Simulation summary

[GGA-PBE] O₆SnSr₂Zr [C2/m], +1.5% biaxial strain in (001), no Poisson relaxation: average electron effective mass = 0.48 m0
[GGA-PBE] Cr₂Se₄Zn [Fd3̄m]: V/N = 21 Å³ per atom
[revPBE] cubic BTO [Pm3̄m], -2% [001] uniaxial strain: theoretical smallest direct gap = 1.942 eV; vs experimental value: unstrained BaTiO3 (Pm-3m): band gap = 3.41 eV (thermal gap from high-temperature equilibrium conductivity (above 600 C), conductivity minimum vs PO2)
[PBE+D3(BJ)] GaB3P4 [P-43m]: heat of formation = -0.2 eV atom⁻¹
[r²SCAN] ZrN (zirconium nitride) [P6₃/mmc], -0.8% (0001) biaxial strain (remark: doubtful): average band velocity magnitude at E_F = 4.732 10⁵ m/s
[GGA-PBE] LaFe2B2 [Fddd]: V/N = 13 Å³ per atom
[DFT-LDA] InN (indium nitride) [P6̄m2]: V/N = 13 Å³ per atom; vs experimental value: InN (P63mc): volume = 15.39 Å³/atom (diffraction)
[GGA-PBE] PdNiGeSi [Pm], +3% biaxial strain in the (001) plane: N(E) within ~0.2 eV of E_F = 0.289 states/eV per atom, strain energy per atom = 15.02 meV/atom, average of the two in-plane principal stresses (tension taken as positive) = 5.283 GPa